Benchmark for ScNiSn (Pnma)

Volume
- calculated, MACE-MPA-0 (machine-learned potential): 18.36 Å³/atom
- calculated, DFT (PBE): 18.24 Å³/atom
- calculated, r2SCAN+rVV10: 17.79 Å³/atom
- calculated, DFT (r2SCAN): 17.99 Å³/atom
- calculated, DFT (PBEsol): 17.56 Å³/atom
- measured: 18.03 Å³/atom (diffraction)